{"compound": "beta-Ga2O3", "space_group": "C2/m", "system": "(100) surface, 11.8 Å film", "method": "HSE06@PBE", "calculated E_g (direct) [eV]": 4.194, "lab value": "bulk Ga2O3 (β, C2/m): smallest direct gap 4.9 eV (ARPES)"}
{"compound": "InGaN2(010) surface", "space_group": "#8", "system": "6.7-Å-thick slab", "method": "DFT (PBEsol)", "calculated E_g (direct) [eV]": 0.939, "lab value": "In0.5Ga0.5N (alloy, wurtzite, P63mc): band gap 1.75 eV (film, 295 K, optical absorption)"}
{"compound": "Si3N4", "system": "(0001)-oriented film, about 7 Å thick, with antimony in place of the outermost nitrogen", "method": "DFT (PBE)", "calculated E_g (direct) [eV]": 1.593}
{"compound": "hexagonal MoTe2", "system": "freestanding sheet, 3 ML", "method": "DFT-LDA", "calculated E_g (direct) [eV]": 1.160, "lab value": "MoTe2 (P63/mmc): smallest direct gap 1.06 eV (roughly, as the A exciton's energy, at an unstated temperature, by spectroscopic ellipsometry, on exfoliated multilayer flakes)"}
{"compound": "diamond cubic Si", "space_group": "Fd-3m", "system": "(110) surface, 7.7 Å film, hydrogen-capped", "method": "HSE06 hybrid DFT", "calculated E_g (direct) [eV]": 1.867, "lab value": "bulk Si (Fd-3m): smallest direct gap 3.34 eV (at zone centre)"}
{"compound": "Ta2O5(010) surface", "space_group": "#59", "system": "13.0-Å-thick slab", "method": "HSE06@PBE", "calculated E_g (direct) [eV]": 3.813, "lab value": "bulk Ta2O5 (Amm2): band gap 4.0 eV (powder, diffuse reflectance)"}
{"compound": "GeTiO3", "space_group": "#148", "system": "freestanding sheet, 2 ML", "method": "HSE06 hybrid DFT", "calculated E_g (direct) [eV]": 2.705}
{"compound": "cristobalite-type AlPO4(100) surface", "space_group": "#82", "system": "10.2-Å-thick slab", "method": "PBE+D3(BJ)", "calculated E_g (direct) [eV]": 3.805}
{"compound": "In2WO6(001) surface", "space_group": "#136", "system": "19.3-Å-thick slab", "method": "HSE06 hybrid DFT", "calculated E_g (direct) [eV]": 2.684}
{"compound": "GeS2", "space_group": "P42/nmc", "system": "sheet, 1 layer", "method": "HSE06@PBE", "calculated E_g (direct) [eV]": 2.809}
{"compound": "Bi3SbTe6", "space_group": "#6", "system": "freestanding sheet, 2 ML", "method": "HSE06@PBE", "calculated E_g (direct) [eV]": 0.929}
{"compound": "antifluorite Li2Se", "space_group": "#225", "method": "HSE06@PBE", "calculated E_g (direct) [eV]": 4.327}
{"compound": "WSBr", "space_group": "#216", "method": "DFT-LDA", "calculated E_g (direct) [eV]": 0.788}
{"compound": "YAl3N4", "space_group": "#156", "method": "DFT (PBE)", "calculated E_g (direct) [eV]": 2.667}
{"compound": "Hf3ZrSSe7", "space_group": "#8", "system": "freestanding sheet, 1 ML", "method": "PBE+D3(BJ)", "calculated E_g (direct) [eV]": 0.492}
{"compound": "ScGaN2", "space_group": "#156", "method": "r2SCAN meta-GGA", "calculated E_g (direct) [eV]": 2.670}